At the r²SCAN+rVV10 level, Ba2CaBi2 (Pnma) (temperature: 300) shows a lattice thermal conductivity along [001] at 300 K obtained by solving the BTE with r2SCAN force constants of 0.44 W/(m·K).
According to r²SCAN, GaZn2O2N (P3m1, #156) (temperature: 300) has a lattice thermal conductivity along [001] at 300 K obtained by solving the BTE with r2SCAN force constants of 37.43 W/(m·K).
According to r²SCAN, RbB2PO6 (Pna21) (temperature: 300) has a lattice thermal conductivity along [001] at 300 K obtained by solving the BTE with r2SCAN force constants of 3.07 W/(m·K).
At the r²SCAN level, KNiF5 (P212121) (temperature: 300) shows a lattice thermal conductivity along [001] at 300 K obtained by solving the BTE with r2SCAN force constants of 1.19 W/(m·K).
According to r²SCAN, Zn2SiS2 (Imm2, #44) (temperature: 300, grain: 20) has a lattice thermal conductivity along [001] at 300 K obtained by solving the BTE with r2SCAN force constants of 12.76 W/(m·K).
According to r²SCAN+rVV10, CsBi intermetallic (P21/c, #14) (temperature: 300) has a lattice thermal conductivity along [001] at 300 K obtained by solving the BTE with r2SCAN force constants of 0.26 W/(m·K).
According to r²SCAN, Li3TaTe4 (lithium tantalum telluride) (P-43m, #215) (temperature: 300) has a lattice thermal conductivity along [001] at 300 K obtained by solving the BTE with r2SCAN force constants of 1.04 W/(m·K).
According to r²SCAN+rVV10, hexagonal GaTe (P63/mmc) (temperature: 300, grain: 50) has a lattice thermal conductivity along [001] at 300 K obtained by solving the BTE with r2SCAN force constants of 1.77 W/(m·K) and a lattice thermal conductivity relative to bulk for a grain size of 50 nm at 300 K (dispersion-corrected r2SCAN) of 34 %. In experiments on GaTe (C2/m), the thermal conductivity is 8 W/(m K) (single crystal, 300 K, laser flash).
At the r²SCAN level, NbPO2N2 (I41md, #109) (temperature: 300) shows a lattice thermal conductivity along [001] at 300 K obtained by solving the BTE with r2SCAN force constants of 23.29 W/(m·K).
According to r²SCAN, La2YGa3Al2O12 (I41/acd) (temperature: 300) has a lattice thermal conductivity along [001] at 300 K obtained by solving the BTE with r2SCAN force constants of 7.47 W/(m·K).
At the r²SCAN level, chalcopyrite ZnSiP2 (I-42d) (temperature: 300) shows a lattice thermal conductivity along [001] at 300 K obtained by solving the BTE with r2SCAN force constants of 27.95 W/(m·K) and an increase in κL from natural abundance to isotopically pure at 300 K in r2SCAN of 3.5 %.
According to r²SCAN+rVV10, Be2PoTe (P3m1, #156) (temperature: 300) has a lattice thermal conductivity along [001] at 300 K obtained by solving the BTE with r2SCAN force constants of 26.54 W/(m·K).
At the r²SCAN level, stannite-type ZnCu2SiTe4 (temperature: 300) shows a lattice thermal conductivity along [001] at 300 K obtained by solving the BTE with r2SCAN force constants of 7.15 W/(m·K).
At the r²SCAN level, MgSi10C10 (P3m1, #156) (temperature: 300) shows a lattice thermal conductivity along [001] at 300 K obtained by solving the BTE with r2SCAN force constants of 51.15 W/(m·K).
At the r²SCAN level, half-Heusler CoZrAs (temperature: 300) shows a lattice thermal conductivity along [001] at 300 K obtained by solving the BTE with r2SCAN force constants of 23.39 W/(m·K).
At the r²SCAN+rVV10 level, ThOBr2 (R3m, #160) (temperature: 300) shows a lattice thermal conductivity along [001] at 300 K obtained by solving the BTE with r2SCAN force constants of 1.54 W/(m·K).